DFT results

CHGNet 0.3.0 (machine-learned potential) gives cubic calcium hexaboride in Pm-3m (remark: without LO-TO splitting) a top zone-centre optical mode of 1320 cm-1. Experiment gives CaB6 (Pm-3m) a highest zone-centre phonon of 1291 cm⁻¹ (13 K, Raman scattering).
PBE+D3(BJ) predicts that rhombohedral PbGeP₂ in R3m has a second-order elastic constant C11 of 81.06 GPa, a second-order elastic constant C12 of 20.53 GPa, a second-order elastic constant C13 of 6.17 GPa, a second-order elastic constant C33 of 38.78 GPa and a second-order elastic constant C44 of -9.80 GPa.
DFT (r2SCAN) gives rocksalt tantalum carbide in Fm-3m a DOS within ~0.2 eV of EF of 0.305 states/eV per atom and a Fermi velocity averaged over the Fermi surface of 9.980 10⁵ m/s.
DFT (PBEsol) gives W3Re in Immm (+3% uniaxial strain along [001]) a DOS within ~0.2 eV of EF of 0.640 states/eV per atom, a Fermi velocity averaged over the Fermi surface of 6.125 10⁵ m/s, an E(ε) − E(0) of 17.24 meV atom⁻¹ and a σ (uniaxial, tension positive) of 11.95 GPa.
hybrid DFT (HSE06) gives rhombohedral BiPb₆Na₂SbO₁₂ in R-3 a calculated minimum direct band gap of 2.113 eV.
DFT (r2SCAN) predicts that triclinic V₅Ca₅O₁₄ in P1 has a maximum site-projected spin moment of 2.030 μB.
DFT (PBE) gives orthorhombic Ta₂GaScO₈ in Imm2 (P = 10 GPa) an a of 6.574 Å, a b-axis length of 6.633 Å, a unit cell dimension c of 6.160 Å, a density of 7.475 g/cm^3, a mean NN distance of 1.964 Å and a minimum first-shell distance around Ta of 1.927 Å.
DFT (PBEsol) gives orthorhombic TiZr₂HfSe₈ in Pmm2 a volume per atom of 21.9 A^3/atom.
DFT (PBE) gives ScInAl2N4 in I-4 (+1% biaxial strain in the (001) plane) (remark: without LO-TO splitting) a top zone-centre optical mode of 652 cm-1.
DFT (r2SCAN) predicts that cubic BiFePbBaO₆ in F-43m (alternating spin-up and spin-down (111) planes) has a maximum site-projected spin moment of 2.862 μB.
DFT (PBEsol) predicts that tetragonal ZnCdMg₂O₄ in P4/mmm (remark: without LO-TO splitting) has a top zone-centre optical mode of 549 cm-1.
DFT (PBE) gives orthorhombic SnPb₂GeS₆ in Amm2 a CBM effective mass of 0.21 m0.
PET-OMat-S (machine-learned potential) gives trigonal Ge₃Si₂C in P3m1 (-1% equibiaxial strain in (11-20)) an E(ε) − E(0) of 2.141 meV atom⁻¹ and an average in-plane stress (σxx + σyy)/2 (tensile > 0) of -1.881 GPa.
PET-MAD-S 1.6 (machine-learned potential) predicts that cubic boron arsenide in F-43m has a volume per atom of 13.7 A^3/atom. Measurements on BAs (F-43m) find a volume of 13.63 Å³/atom (diffraction).
DFT (r2SCAN) gives Zr5Sn3O in P63/mcm (+6.75% shear strain between [0001] and [1-100]) a DOS within ~0.4 eV of EF of 0.479 states/eV per atom, an E(ε) − E(0) of 17.23 meV atom⁻¹ and a shearing stress of 4.382 GPa.
MACE-MPA-0 (machine-learned potential) gives orthorhombic Sn₃In₅Au₃Sb in Amm2 a K0 of 47 GPa.
GFN1-xTB (tight binding) predicts that trigonal AlGaIn₂N₄ in P3m1 has a volume per atom of 15.0 A^3/atom.
PBE+D3(BJ) predicts that hexagonal zinc tin nitride in P-6m2 (lattice fixed to that of ZnGeN₂) has a DOS within ~0.2 eV of EF of 0.226 states/eV per atom.
DFT (PBE) gives rhombohedral ordered GeS₀.₅Se₀.₅ in R-3m a second-order elastic constant C44 of 62.53 GPa, a polycrystalline Poisson's ratio ν (Hill average) of 0.195, a longitudinal wave velocity of the polycrystalline aggregate of 4.989 km/s, a transverse wave speed cT in a polycrystalline solid of 3.071 km/s and an elastic-constant Debye temperature TD of 362.9 K.
DFT (LDA) gives tetragonal CdCaF₄ in P4/mmm (+1.6% equibiaxial strain in (100)) a CBM effective mass of 0.49 m0.
PET-OMAD-S (machine-learned potential) gives Zr4InAlN2 in P-6m2 (+2% biaxial strain in the (0001) plane, other dimensions held) an E(ε) − E(0) of 12.20 meV atom⁻¹ and an average in-plane stress (σxx + σyy)/2 (tensile > 0) of 5.650 GPa.
DFT (PBEsol) predicts that rhombohedral FeTiLa₂O₆ in R-3 (-1% equibiaxial strain in (0001)) has a volume per atom of 11.9 A^3/atom.
LAK predicts that orthorhombic ordered Sn₀.₅Ge₀.₅Se₂ in Cmmm has a formation energy per atom of 0.02 eV per atom.
rSCAN gives half-Heusler NiHfSi a volume per atom of 15.8 A^3/atom.